First-principles data

GaAl2P3 in Cc was studied in DFT-HSE06, where its energy of formation equals -0.66 eV/atom.
CuMg30MnO32 in P4/mmm was studied in r2SCAN+U, where its energy of formation equals -2.93 eV/atom.
AlSr<sub>3</sub>P<sub>3</sub> in Cmce was studied in r2SCAN+rVV10, where its energy of formation equals -1.26 eV/atom.
Within DFT-r2SCAN, AlHf<sub>3</sub>B<sub>8</sub> in P6/mmm is found to have an energy of formation of -0.77 eV/atom.
Within DFT-r2SCAN, Ni<sub>6</sub>MgSc<sub>12</sub> in Im-3 is found to have an energy of formation of -0.27 eV/atom.
Zr2Co2In in P4/mbm was studied in DFT-r2SCAN, where its energy of formation equals -0.35 eV/atom.
Within vdW-DF-cx, hafnium ditelluride in P-3m1 is found to have an energy of formation of -0.81 eV/atom.
Within r2SCAN+rVV10, InSe<sub>3</sub> in P1 is found to have an energy of formation of -0.36 eV/atom.
Ru<sub>2</sub>La<sub>2</sub>Si<sub>2</sub>C in C2/m was studied in DFT-PBEsol, where its energy of formation equals -0.72 eV/atom.
AlZn<sub>2</sub>Ti<sub>5</sub> in I4/mmm was studied in DFT-r2SCAN, where its energy of formation equals -0.27 eV/atom.
plagionite (Pb<sub>5</sub>Sb<sub>8</sub>S<sub>17</sub>) was studied in r2SCAN+rVV10, where its energy of formation equals -0.45 eV/atom.
Within rev-vdW-DF2, Y<sub>3</sub>CBi in Cmcm (no spin) is found to have an energy of formation of -0.65 eV/atom.
BeLiP in P4/nmm was studied in DFT-HSE06, where its energy of formation equals -0.66 eV/atom.
Within DFT-PBEsol, ZnNiSb in F-43m is found to have an energy of formation of -0.24 eV/atom.
Within DFT-r2SCAN, Ba3Ga3As in Imm2 is found to have an energy of formation of -0.73 eV/atom.
RuLuSr<sub>2</sub>O<sub>6</sub> in P2<sub>1</sub>/c was studied in DFT-r2SCAN, where its energy of formation equals -2.75 eV/atom.
Cu<sub>4</sub>KSb<sub>2</sub> in R-3m was studied in DFT-r2SCAN, where its energy of formation equals -0.17 eV/atom.
Within r2SCAN+rVV10, GaCu<sub>2</sub>BSe<sub>4</sub> in I-4 is found to have an energy of formation of -0.36 eV/atom.
Within r2SCAN+rVV10, SnTeS in P2<sub>1</sub>/c is found to have an energy of formation of -0.27 eV/atom.
Within r2SCAN+U+rVV10, CuLiO in I4/mmm is found to have an energy of formation of -1.35 eV/atom. Experiment gives it a formation enthalpy of -391.1 kJ/mol (powder, 298 K, HCl solution calorimetry at room temperature).
Within r2SCAN+U, CaCr<sub>3</sub>P<sub>4</sub>O<sub>14</sub> in P2<sub>1</sub>/c is found to have an energy of formation of -2.50 eV/atom.
In<sub>2</sub>Cu<sub>2</sub>Se<sub>3</sub>S in C2 was studied in r2SCAN+rVV10, where its energy of formation equals -0.56 eV/atom.
Ta<sub>3</sub>HfC<sub>4</sub> in Cmmm was studied in DFT-r2SCAN, where its energy of formation equals -0.81 eV/atom.
Hf<sub>3</sub>N in P6<sub>3</sub>22 was studied in DFT-r2SCAN, where its energy of formation equals -1.05 eV/atom.